Computed values

Formula	Space group	Functional	Result	expt.
TaB2	No. 166	r2SCAN	volume 9.4 Å³ per atom	TaB2 (P6/mmm): volume = 8.81 Å³/atom (diffraction)
Mn3Sb	I4/mmm	PBE	theoretical band gap 0.00 eV	-
UOTe	No. 129	PBE	volume 22.3 Å³ per atom	volume = 20.12 Å³/atom (diffraction)
CHNCl4	No. 2	r2SCAN+D4	density 1.98 g/cm³; energy above competing phases 169 meV/atom	-
K3CoAs2	No. 12	r2SCAN	density 2.98 g/cm³; energy above competing phases 125 meV/atom; cohesive energy 2.51 eV/atom; states at Fermi level 0.19 per eV per atom	-
NaFe(PO4)(OH)	P-1	r2SCAN+U	net moment 0.00 μB per atom	-
hexagonal CsNiF3	P63/mmc	HSE06	theoretical band gap 6.19 eV	-
Fe6Ni2N	No. 139	PBE	energy of formation -0.02 eV per atom	-
Zr3Cr4Ge4	No. 139	r2SCAN	largest atomic moment 2.92 μB; magnetisation 0.00 T; size of the spin polarisation at Fermi level 0.0 %; lead of parallel spins over the best other order -339.4 meV per magnetic atom	-
NaMg(SO4)F	No. 15	r2SCAN	electronic permittivity by r2SCAN 2.26	-
CaCu2	No. 191	PBE	volume 19.8 Å³ per atom	-
Ba2YbWO6	Fm-3m	HSE06	theoretical least direct gap 0.72 eV	-